We ran PBEsol on mullite-type BiMn2O5 and found that its bulk modulus is 157 GPa. When it is measured, the bulk modulus is 138 GPa (synchrotron powder XRD in diamond anvil cell). We ran HSEsol on rutile osmium(IV) oxide and found that its volume per atom is 10 Å³ per atom. Experiment gives it a volume of 10.75 Å³/atom (diffraction). We ran RPBE on alpha-trisodium hexafluoroaluminate (remark: of the electrons alone, at long wavelengths) and found that its refractive index n is 1.35 and its birefringence Δn is 0.00153. Experiment gives Na3AlF6 (P21/c) a refractive index of 1.35 (at 5000 nm) and a size of the birefringence of 0.001 (cryolite, monoclinic, at 589 nm, maximum birefringence). We ran r²SCAN on CsCuZrS3 (#63) and found that its unit-cell edge length a is 3.787 Å and its unit-cell edge length c is 9.856 Å. Experimentally, it has a = 3.781 Å (single crystal, 293 K, single-crystal X-ray diffraction, on the paper's own axes). When rock-salt MgS (Fm-3m) is calculated with r2SCAN+D4, the elastic modulus C33 is 158 GPa, the elastic modulus C44 is 61.1 GPa and the elastic modulus C66 is 61.1 GPa. When schafarzikite (FeSb2O4) is calculated with revPBE+D3 (remark: D3 may have made this false), the highest Γ phonon frequency (with NAC) is 691 cm-1. When Mo2BC (molybdenum boron carbide) (#63) is calculated with optB86b-vdW, the longitudinal sound speed cl is 8.19 km/s, the shear sound velocity is 4.68 km/s and the characteristic Debye temperature Θ is 709 K. Experiment gives it a Debye temperature of 529 K (orthorhombic, polycrystal, calorimetric, computed per mole of Mo atoms, not per all atoms). We ran r²SCAN on Gd2CuO4 (gadolinium copper oxide) (#139) and found that its cohesive energy is 6.20 eV per atom. We ran BEEF-vdW on Ba2Cu3O4Cl2 (#139) and found that its total magnetic moment per atom is 0.1 Bohr magnetons per atom. We ran r2SCAN+D4 on MoI2 (molybdenum(II) iodide) (#64) and found that its total magnetic moment per atom is 0.0 Bohr magnetons per atom. We ran r2SCAN0 on Na2In2SiS6 (Cc) and found that its calculated direct band gap is 4.51 eV. In the lab, Na2In2SiS6 (Cc) shows a band gap of 3.27 eV (monoclinic). We ran revPBE+D3 on lacunar spinel AlV4S8 (#216) and found that its formation energy from the elements is -1.0 eV per atom. We ran PBE on tetragonal dimanganese antimonide (#129) and found that its formation energy from the elements is 0.1 eV per atom. In experiments on it, the formation enthalpy is -27 kJ/mol, or -0.095 eV per atom (give or take 0.015, at 298 K, by direct synthesis calorimetry). We ran LAK on GdCd4O(BO3)3 (#8) and found that its unit-cell edge length a is 8.022 Å, its unit-cell parameter b is 15.915 Å, its unit-cell edge length c is 3.557 Å and its β is 100.41 degrees. When CrF3 (chromium trifluoride) (#167) is calculated with vdW-DF-cx, the volume per atom is 12 Å³ per atom. We ran revPBE on willemite-type zinc orthogermanate and found that its unit-cell edge length a is 14.573 Å and its unit-cell edge length c is 9.729 Å. In the lab, Zn2GeO4 (R-3) shows a = 14.19, c = 9.46 Å (R-3).